First-principles data

Ir3 Mg1 (Imm2), -0.75% biaxial strain in the (001) plane | PET-OMat-S (machine-learned potential) | lowest q = 0 optical phonon frequency ν_opt (minus sign if imaginary) 121.7 cm-1
Al1 Cu2 Sc1 Se4 (I-42m), +1.5% biaxial strain in the (001) plane, other dimensions held | DFT-r2SCAN | E(ε) − E(0) 4.793 meV atom⁻¹ | average of the two in-plane principal stresses (tension taken as positive) 2.170 GPa
GaAu2Cu9 (P-3m1) | DFT-PBEsol | heat of formation -0.06 eV/atom
ScHfZnCd (P4mm) | DFT-PBEsol | DOS within ~0.2 eV of EF 0.819 states/eV per atom | ⟨vF⟩ 2.492 10⁵ m/s | Voigt–Reuss–Hill shear modulus 31.92 GPa | VRH Young's modulus 86.21 GPa | elastic stiffness coefficient c11 121.5 GPa | elastic stiffness coefficient c12 73.76 GPa
Al1 As1 Te1 Zn1 (R3m) | PET-OMat-S (machine-learned potential) | heat of formation -0.43 eV/atom
ZnTiO3 (zinc metatitanate) (Cmc2_1), -1.5% uniaxial strain along [010] | DFT-HSE06 | calculated VBM–CBM gap 4.14 eV; vs expt.: unstrained ZnTiO3 (R-3): band gap = 3.06 eV
C4 Si1 Ti2 V1 (P3m1) | OFR2 | heat of formation -0.19 eV/atom
BN (boron nitride) (Fmm2), +1.5% shear strain between [100] and [010] | evGW0@r2SCAN | calculated VBM–CBM gap 5.33 eV; vs expt.: unstrained BN (hexagonal, P63/mmc): band gap = 6.4 eV (approximate)
In3 Sc1 Se6 (R3), on the lattice of ScIn3S6 | M08-SO | calculated direct gap Eg,dir 4.046 eV
Au3 Cu1 Ta4 Zr4 (I4mm) | MACE-MPA-0 (machine-learned potential) | elastic stiffness coefficient c44 59.75 GPa | ν (Hill average) 0.351 | longitudinal sound speed in the polycrystalline material 4.051 km s⁻¹ | polycrystalline shear wave velocity 1.943 km s⁻¹ | θD from the mean sound velocity 243.5 K
C2 Nb1 Ta1 Ti2 (P3m1) | DFT-PBEsol | DOS within ~0.2 eV of EF 0.968 states/eV per atom | directionally averaged bare plasma frequency 4.061 eV | ωp (basal plane) 4.162 eV | Drude plasma energy ħω_p along the c axis 3.852 eV | ⟨ρλ⟩ (orientational average) 8.745 10⁻¹⁶ Ω m² | (ρλ)_ab 8.228 10⁻¹⁶ Ω m²
Au1 Co1 Cu1 Sn1 (P3m1), at 10 GPa | DFT-r2SCAN | volume 15.7 A^3/atom
SrRhGe3 (I4mm), at 5 GPa | DFT-r2SCAN | volume change -4.923 %
Al1 K1 Se2 (R-3m) | BEEF-vdW | directionally averaged hole effective mass (harmonic mean) 0.580 mₑ | Voigt–Reuss–Hill shear modulus 25.10 GPa | VRH Young's modulus 62.95 GPa | elastic stiffness coefficient c11 79.46 GPa | elastic stiffness coefficient c12 32.60 GPa
F4 Li1 Rh1 (Cmmm), -1.2% uniaxial strain along [010] | Hartree-Fock+SOC | lowest q = 0 optical phonon frequency ν_opt (minus sign if imaginary) 85.08 cm-1
Ca2IrH5 (I4mm) | PET-OMAD-S (machine-learned potential) | B0 52 GPa
YTi2Rh3 (P4/mmm) | PET-OMat-S (machine-learned potential) | B0 139 GPa
Co1 Pt1 Se4 (P2/m) | DFT-PBEsol (remark: doubtful: it includes the strain energy of another functional's geometry) | heat of formation -0.34 eV/atom
C4 Ca1 Mg1 (Cmmm) | DFT-PBEsol | volume 14.8 A^3/atom
Al4 As3 N1 (Amm2), +1% biaxial strain in the (010) plane | DFT-HSE06 | lowest q = 0 optical phonon frequency ν_opt (minus sign if imaginary) -78.93 cm-1
Cu1 Ti5 (Cmmm) | PET-OMat-S (machine-learned potential) | lowest q = 0 optical phonon frequency ν_opt (minus sign if imaginary) 115.7 cm-1
Ag2 Mg1 Si2 Sr1 (P-3m1) | DFT-HSE06 | volume 20.8 A^3/atom
β-tellurium trioxide, +2% uniaxial strain along [0001] | MACE-MPA-0 (machine-learned potential) | volume 12.2 A^3/atom; vs expt.: unstrained TeO3 (R-3c): volume = 11.35 Å³/atom (diffraction)
Li2LuBiTe4 (P2/m) | rMS-RPBEl | calculated VBM–CBM gap 1.35 eV